Task: estimate the hybrid DFT (HSE06) result for CsNaLiTaS4 [I-4, tetragonal] (external pressure of 4 GPa).
Answer: calculated minimum direct band gap 3.624 eV

Task: estimate the TASK result for LiAlS2 (lithium aluminum disulfide) [P-3m1, trigonal].
Answer: calculated minimum direct band gap 4.897 eV

Q: What does rVV10 give for GeSn3S7Se [P3m1]?
A: The calculated minimum direct band gap is 0.402 eV.

Q: What does r2SCAN0 give for Na2LiInBr2Cl4 [P1, triclinic]?
A: The calculated minimum direct band gap is 5.743 eV.

Task: estimate the hybrid DFT (HSE06) result for wurtzite aluminum nitride.
Answer: calculated minimum direct band gap 5.646 eV
Experiment gives it a band gap of 6.2 eV (2H, 300 K).

Task: estimate the hybrid DFT (HSE06) result for Zn2GaPN4 [I-4, tetragonal] ((001) plane strained biaxially by +3%, remaining dimensions unchanged).
Answer: calculated minimum direct band gap 3.969 eV, elastic strain energy 24.30 meV per atom and avg. in-plane stress (+ = tension) 11.44 GPa

Q: What does DFT (r2SCAN) give for α-germanium monosulfide?
A: The calculated minimum direct band gap is 1.309 eV.
Experiment gives it a smallest direct gap of 1.7 eV (single crystal, 20 K, photoreflectance).

Q: What does optB88-vdW+U give for Cd2SiO4 [I-42d]?
A: The calculated minimum direct band gap is 1.700 eV.

Task: estimate the hybrid DFT (HSE06) result for Ag2HgGeS2Se2 [Fmm2, orthorhombic].
Answer: calculated minimum direct band gap 0.829 eV

Q: What does hybrid DFT (HSE06) give for Ag2ZnSiO4 [Pc, monoclinic] ((001) plane strained biaxially by +3%, remaining dimensions unchanged)?
A: The calculated minimum direct band gap is 2.215 eV, the elastic strain energy is 15.41 meV per atom and the avg. in-plane stress (+ = tension) is 5.868 GPa.

Q: What does HISS give for Ca4PAsBr2 [P2/m, monoclinic]?
A: The calculated minimum direct band gap is 2.514 eV.

Q: What does TPSSh give for SO2 (sulfur dioxide) [P2_12_12_1, orthorhombic] (shear strain of +1.5% between the [001] and [010] directions)?
A: The calculated minimum direct band gap is 4.256 eV.